Compound	Symmetry	System	measured	Functional	Remark	Result
stannite-type Cu$_2$CdGeTe$_4$	-	+1.6% strain applied along the [001] axis	-	PBEsol	without LO-TO splitting	highest optical phonon frequency at Γ 219 cm-1
GaBP$_2$	P$\bar{4}$m2	-	-	WC	-	E$_f$ -0.18 eV atom⁻¹
chalcopyrite zinc tin antimonide	-	(001) biaxial strain, ε = +2.4%	-	PBEsol	-	average volume per atom 31.7 Å³ per atom
BeZn$_2$Se$_2$Te	P3m1	-	-	PBEsol	-	E$_f$ -0.57 eV atom⁻¹
Rb$_3$K$_3$TeS$_2$Se$_3$	R3	-	-	PBEsol	-	longitudinal wave velocity of the polycrystalline aggregate 2.860 km/s; polycrystalline shear wave velocity 1.497 km/s; Debye characteristic temperature from elastic data 151.6 K
ScGaN2	Cm	+2% uniaxial strain along [010], other dimensions held	-	DD-r²SCANH	-	calculated minimum direct energy gap 3.212 eV
ordered In$_{2.5}$Ga$_{0.5}$Te$_2$	C2/m	-	-	r2SCAN	-	average bond length from In to its 6 closest atoms 3.126 Å; average bond length from Ga to its 6 closest atoms 3.114 Å
SiTe$_2$ (silicon ditelluride)	I$\bar{4}$2d	-	-	r2SCAN	-	average volume per atom 34.6 Å³ per atom
Y$_4$BiP$_2$Se	P2/m	-	-	HSE06	-	E$_f$ -1.74 eV atom⁻¹
NbVMo	P3m1	-	NbVMo (alloy, Im-3m): Poisson's ratio 0.375 (Hill average of constants from in-situ neutron diffraction)	PBEsol	-	mean ρ$_0$ × λ over crystal directions 5.700 10⁻¹⁶ Ω m²; (ρλ)_ab 5.599 10⁻¹⁶ Ω m²; c-axis resistivity–mean free path product 5.913 10⁻¹⁶ Ω m²; Poisson's ratio (Voigt–Reuss–Hill average) 0.367; longitudinal wave velocity of the polycrystalline aggregate 5.840 km/s; polycrystalline shear wave velocity 2.675 km/s
BaRuAs	P4/nmm	-	-	MACE-MPA-0 (machine-learned potential)	-	E$_f$ -0.66 eV atom⁻¹
CaCu$_2$Au$_3$	P6/mmm	-	-	PBEsol	-	average volume per atom 18.0 Å³ per atom
SbSO	I4/mmm	+1% uniaxial strain along [110]	-	PBEsol	-	average volume per atom 17.2 Å³ per atom
BaTeI	Immm	-	-	rVV10	-	calculated bandgap 0.57 eV
AuZr₃N	Pm3̄m, cubic	-	-	PBEsol	-	average volume per atom 17.2 Å³ per atom
CuGePTe	R3m	-	-	WC	-	average DOS within approximately ±0.2 eV of the Fermi level 0.318 states/eV per atom; Fermi-surface average of v$_F$ 4.488 10⁵ m/s; Voigt–Reuss–Hill shear modulus 12.17 GPa; VRH-averaged elastic modulus E 34.46 GPa; elastic modulus C$_{11}$ 78.26 GPa; elastic modulus C$_{12}$ 70.32 GPa